[DFT-PBEsol] cubic perovskite barium titanate: lowest Γ-point phonon frequency excluding acoustic modes (imaginary reported as negative) = -197.5 cm⁻¹, mean electronic dielectric constant ε∞ = 6.796 [measured: BaTiO3 (P4mm): electronic permittivity 5.76 (square of refractive index)]
[PET-OMat-S (machine-learned potential)] YScInN₃ [#44], strained +1.8% in shear between [001] and [100]: ΔE vs. the undeformed cell = 0.818 meV/atom, σ_shear = 1.075 GPa
[mBJ] In3AlN4 [Pm], +2% uniaxial strain along [100]: conduction-band effective mass = 0.17 m₀
[DFT-PBEsol] ScAl3O6 [R3], -1.5% biaxial strain in the (0001) plane: ε⊥ (normal to the (0001) plane) = 1.004 %
[DFT-PBEsol] hexagonal gadolinium chloride, under uniaxial strain of +1% in the [0001] direction (remark: doubtful): reciprocal of the direction-averaged inverse hole effective mass = 1.850 m₀
[WC] MnFeCo₃Ni₃ [#99]: density of states within about 0.2 eV of the Fermi energy = 1.233 states/eV per atom, electron spin polarization in an energy window around EF = 4.44 %, maximum local spin moment = 2.641 μB
[DFT (LDA)] In₂Al₅ [#12], (100) in-plane biaxial strain of -0.5%: density of states within about 0.2 eV of the Fermi energy = 0.403 states/eV per atom, ΔE vs. the undeformed cell = 0.223 meV/atom, mean in-plane stress σ∥ (positive = tensile) = -0.259 GPa
[GFN1-xTB (tight binding)] 2H-tungsten diselenide [#194], pressurized to 1 GPa: volume per atom = 19 Å^3/atom [measured: WSe2 (P63/mmc) at ambient pressure: volume 20.26 Å³/atom (diffraction)]
[DFT (LDA)] Ga2Se2Te, sheet: density of states within about 0.2 eV of the Fermi energy = 0.276 states/eV per atom
[PET-OMat-S (machine-learned potential)] TeMoO6 [P4/mmm], at 10 GPa: volume per atom = 13 Å^3/atom
[DFT-r2SCAN] RuTiCN [#186]: formation energy per atom = -0.4 eV/atom
[GLLB-SC] ZnSiN2 [R3m], -3% biaxial strain in the (0001) plane, other dimensions held: calculated Eg^dir = 1.997 eV
[revPBE] Al₃NSb₂ [#156]: density of states within about 0.2 eV of the Fermi energy = 0.188 states/eV per atom
[SevenNet-l3i5 (machine-learned potential)] ZnCuO2 [P4/mmm]: lowest Γ-point phonon frequency excluding acoustic modes (imaginary reported as negative) = -265.6 cm⁻¹
[WC] tungsten mononitride (WN) [#225] (remark: doubtful: it includes the strain energy of another functional's geometry): energy relative to wurtzite = 325.0 meV/atom
[DFT-PBEsol] zinc blende cadmium sulfide [#216] (remark: doubtful): static εr = 10 [measured: CdS (P63mc): static permittivity 9.53 (single crystal, SAW substrate)]
[DFT-PBEsol] Lu₂Sc₂Si₃ [#187], pressurized to 6 GPa: volume change = -7.317 %
[SevenNet-l3i5 (machine-learned potential)] MgBi2 [P6/mmm] (remark: doubtful: the cell is unstable against strain in DFT): second-order elastic constant C11 = 24.49 GPa, second-order elastic constant C12 = 85.22 GPa, second-order elastic constant C13 = 27.18 GPa, second-order elastic constant C33 = 71.42 GPa, second-order elastic constant C44 = -3.18 GPa
[r2SCAN+D3(BJ)] bismuth disulfide (BiS₂) [#194]: formation energy per atom = 0.0 eV/atom
[PBEsol+D3] CdZnSeTe [#6], (001) in-plane biaxial strain of -1%: reciprocal of the direction-averaged inverse hole effective mass = 0.195 m₀
[DFT-PBE] double perovskite Cs₂NaBiF₆, lattice parameters set to Cs₂NaYF₆ values: lowest Γ-point phonon frequency excluding acoustic modes (imaginary reported as negative) = 47.47 cm⁻¹
[DFT-PBE] palladium(II) selenide (PdSe) [#84], (001) in-plane biaxial strain of -1.5%: density of states within about 0.4 eV of the Fermi energy = 0.253 states/eV per atom, ΔE vs. the undeformed cell = 3.948 meV/atom, mean in-plane stress σ∥ (positive = tensile) = -1.999 GPa
[PET-OMat-S (machine-learned potential)] Pb3Si [P63mc]: volume per atom = 37 Å^3/atom
[DFT-r2SCAN] Ta₃NbS₈, nanosheet, +1% in-plane biaxial strain: workfunction = 6.1 eV